Zr5Mg2O12 [P1, no. 1]
functional: r²SCAN
formation energy from the elements: -3.55 eV/atom

Au2Sb3 [R-3m, no. 166]
functional: r2SCAN+D4
formation energy from the elements: -0.02 eV/atom

AlRh2Si2 [P-3m1, no. 164]
functional: r²SCAN
formation energy from the elements: -0.72 eV/atom

CoMoP [Pnma, no. 62]
functional: r²SCAN
formation energy from the elements: -0.56 eV/atom

rock-salt SrO [Fm-3m]
functional: r2SCAN0
formation energy from the elements: -2.96 eV/atom
lab value: formation enthalpy = -592 kJ/mol (298 K, Kubaschewski thermochemical tables)

TaCuO3 [C2/m, no. 12]
functional: r2SCAN0
formation energy from the elements: -2.35 eV/atom

ZrHfO4 [Cmmm, no. 65]
functional: HSEsol
formation energy from the elements: -3.65 eV/atom

Ba2Pd5Au12 [R-3m]
functional: r²SCAN
formation energy from the elements: -0.37 eV/atom

VCu3Se4 [P-43m, no. 215]
functional: HSE
formation energy from the elements: -0.61 eV/atom

Hf11N12 [P-1]
functional: GGA-PBEsol
formation energy from the elements: -1.87 eV/atom

Cd15MgSe16 [Im-3m, no. 229]
functional: B3LYP
formation energy from the elements: -0.62 eV/atom

Al5C3N [P63mc]
functional: r2SCAN+rVV10
formation energy from the elements: -0.49 eV/atom

Al3Mn [P-3m1, no. 164]
functional: r²SCAN
formation energy from the elements: -0.20 eV/atom
lab value: Al3Mn (phase not stated): formation enthalpy = -15.3 kcal/mol (298 K)

Be3ZnTe4 [I-42m, no. 121]
functional: r²SCAN
formation energy from the elements: -0.48 eV/atom

Al4Mn [I4/m, no. 87]
functional: r²SCAN
formation energy from the elements: -0.15 eV/atom
lab value: Al4Mn (P63/mmc): formation enthalpy = -108.4 kJ/mol

V3AsTe3 [P63/m, no. 176], NSP calculation
functional: r²SCAN
formation energy from the elements: -0.43 eV/atom

In8HgCu7Te16 [I-4, no. 82]
functional: HSEsol
formation energy from the elements: -0.36 eV/atom

W2ThSi2C [P4/mmm, no. 123]
functional: r2SCAN+rVV10
formation energy from the elements: -0.46 eV/atom

monoclinic TaLaO4 [P21/c, no. 14]
functional: r²SCAN
formation energy from the elements: -3.52 eV/atom

PdLa5Se4 [I4/mmm, no. 139]
functional: r2SCAN+rVV10
formation energy from the elements: -1.95 eV/atom

NiAs-type ScTe [P63/mmc, no. 194]
functional: r2SCAN+rVV10
formation energy from the elements: -1.35 eV/atom

BiZr3Te [P21/m, no. 11]
functional: r2SCAN+rVV10
formation energy from the elements: -0.68 eV/atom

NbB [P63/mmc, no. 194]
functional: r²SCAN
formation energy from the elements: -0.65 eV/atom

Nb3Sb2Te5 [I-43m, no. 217]
functional: r2SCAN+rVV10
formation energy from the elements: -0.49 eV/atom